r2SCAN+rVV10 gives rhombohedral CsO8Te3Y in R-3 a calculated E_gap of 3.80 eV.
As measured, H3KO6Se2 (Pbcn) has an optical gap of 4.88 eV (single crystal, 293 K, optical absorption edge). r2SCAN0 predicts that orthorhombic H3KO6Se2 in Pbcn has a calculated E_gap of 7.46 eV.
Measurements on Mn15Si26 (I-42d) find a band gap of 0.7 eV (single crystal, thermal gap, extrapolated to 0 K, corrected for MnSi precipitates, resistivity vs temperature). RPBE predicts that tetragonal Mn15Si26 in I-42d has a calculated E_gap of 0.00 eV.
Experiment gives RuS2 (Pa-3) a band gap of 1.3 eV (pyrite, indirect, approximate, optical absorption). rev-vdW-DF2 predicts that pyrite-type RuS2 has a calculated E_gap of 0.50 eV.
In experiments on Ag5S4Sb (Cmc21), the band gap is 1.62 eV (stephanite, powder, diffuse reflectance spectroscopy). HSE06 predicts that stephanite (Ag5S4Sb) (on the r2SCAN structure) has a calculated E_gap of 1.57 eV.
In experiments on Ag2CrO4 (Pnma), the band gap is 1.74 eV (orthorhombic, powder, UV-vis diffuse reflectance). r²SCAN gives orthorhombic Ag2CrO4 a calculated E_gap of 1.41 eV.
revTPSS gives orthorhombic N2SiZn a calculated E_gap of 3.18 eV.
Measurements on As2BaZn2 (tetragonal ThCr2Si2-type (beta), I4/mmm) find a band gap of 0.23 eV (ceramic, four-probe dc conductivity). HISS predicts that alpha-As2BaZn2 in Pnma (on the r2SCAN structure) has a calculated E_gap of 0.97 eV.
Experiment gives AsNaSe2 (Pc) an optical gap of 1.87 eV (roughly, from a Tauc plot that assumes a direct gap, at room temperature, by diffuse reflectance, on a powder). BLYP gives δ-AsNaSe2 a calculated E_gap of 1.23 eV.
optB88-vdW gives BaTiSi3O9 in P-6c2 a calculated E_gap of 3.19 eV.
r2SCAN+U gives orthorhombic B2Ni3O6 in Pnnm a calculated E_gap of 3.68 eV.
As measured, GaN (P63mc) has a band gap of 3.44 eV (direct). G0W0 from r2SCAN gives wurtzite GaN in P63mc (on the r2SCAN structure) a calculated E_gap of 3.50 eV.
B3LYP predicts that orthorhombic BiErO9W2 in Pnma (on the r2SCAN structure) (remark: 4f levels left out) has a calculated E_gap of 4.56 eV.
GLLB-SC gives pyrite-type MnSe2 (on the r2SCAN structure) a calculated E_gap of 1.76 eV.
Experiment gives SeTl (I4/mcm) a band gap of 0.74 eV (298 K). rev-vdW-DF2 gives tetragonal SeTl a calculated E_gap of 0.00 eV.
In the lab, ZrSe3 (P21/m) shows an optical gap of 1.2 eV (ZrSe3 type, optical absorption). HSEsol gives ZrSe3 in P21/m a calculated E_gap of 1.03 eV.